DFT results

Compound & Space group & Case & experiment & Method & Formation energy [eV per atom] \\
\hline
ordered YAs0.25P0.75 & R-3m & - & - & r2SCANh & -1.89 \\
BeI4Mg & I41/a & - & - & r²SCAN & -0.91 \\
TiVIn2 & P4/mmm & - & - & r²SCAN & -0.14 \\
MgS4Se3Y4 & Cm & - & - & r²SCAN & -2.17 \\
(C12H8Cl)Cl & P-1 & - & - & r2SCAN+D4 & 0.05 \\
Rb2WBr6Cl & I41/amd & - & - & r²SCAN & -1.17 \\
chromium antimonide & P4/nmm & - & CrSb (P63/mmc): formation enthalpy -6 kJ/mol (give or take 0.028, at 298 K, by direct synthesis calorimetry) & r²SCAN & 0.02 \\
NbSTa & P4/nmm & - & - & optB86b-vdW & -0.72 \\
Ag2Pa & R-3m & - & - & optB86b-vdW & 0.12 \\
antiperovskite Mn3NPd & Pm-3m & - & - & r²SCAN & -0.55 \\
AgK2O8Se2 & C2/m & - & - & r²SCAN & -1.08 \\
BiLiO2 & P4mm & - & - & r2SCAN+rVV10 & -1.55 \\
AgHgRbTe2 & Cccm & - & - & HSEsol & -0.54 \\
HgO2Tl2 & Pnnm & - & - & rev-vdW-DF2 & -0.56 \\
F2Nb3O4Rb & C2 & - & - & r²SCAN & -2.67 \\
B4Cd3O12Zn3 & R3 & - & - & r2SCANh & -2.01 \\
FeMnO6Pb2 & I4mm & - & - & r2SCAN+rVV10 & -1.55 \\
Ti6Co8Ni8Si7 & Fm-3m & - & - & r²SCAN & -0.60 \\
Cd2Mg & P-62m & no spin & - & r²SCAN & -0.05 \\
B2Co2RuY & Cmmm & no spin & - & r²SCAN & -0.43 \\
scandium aluminate & R-3 & - & - & GGA-PBE & -3.20 \\
HfMnPd2 & I4/mmm & - & - & r²SCAN & -0.59 \\
NiSeSi & Pca21 & - & - & GGA-PBE & -0.32 \\
Cl6CrTiTl2 & C2/m & - & - & r²SCAN & -1.44 \\